SbNbN2Cl2 (R3m), +2.25% shear strain between [1-100] and [0001] / r²SCAN+rVV10 / calculated Eg: 0.00 eV
MgZnSeTe (P3m1, trigonal) / GW (G0W0@PBE) / calculated Eg^dir: 2.698 eV
Fe7Co (P2/m, monoclinic) / r²SCAN / calculated Eg: 0.00 eV
Ba3ZrTi2O9 (Amm2, orthorhombic), -3% uniaxial strain along [100] / PET-MAD-S 1.6 (machine-learned potential) / volume per atom: 13.4 A^3/atom
Fe2Pt3 (I4/mmm, tetragonal) / WC (remark: doubtful) / spin polarisation of the electronic states near the Fermi level: -33.25 %
ZrWMo2N4 (P-3m1), -0.5% biaxial strain in the (11-20) plane / PBE / lattice strain perpendicular to the (11-20) planes: 0.376 %
Cd2MnSeTe2 (Imm2) / LDA / maximum spin magnetic moment on a single atom: 4.681 Bohr magnetons
cubic BaZrO3, +2% biaxial strain in the (111) plane / PBE / volume per atom: 15.5 A^3/atom [measured: unstrained BaZrO3 (Pm-3m): volume 14.73 Å³/atom (diffraction)]
CoPd2Mn (Cm, monoclinic) / PBE / calculated Eg: 0.00 eV
LaLi2 (P6/mmm, hexagonal) / PBE / density of electronic states g(E) within roughly 0.2 eV on either side of the Fermi level: 1.044 states/eV per atom / mean Fermi velocity ⟨vF⟩: 3.543 10⁵ m/s / Hill-averaged shear modulus GH: 11.50 GPa / isotropic Young's modulus in the Voigt–Reuss–Hill (VRH) scheme: 29.09 GPa / elastic constant C11: 34.47 GPa / elastic constant C12: 15.02 GPa
SiGe (P-6m2, hexagonal), +1.6% biaxial strain in the (10-10) plane / Tersoff (force field) / lowest optical phonon frequency at Γ (imaginary shown as negative): 84.15 1/cm
La2ScGaO6 (Fm-3m, cubic) / PBEsol / CBM effective mass: 0.60 mₑ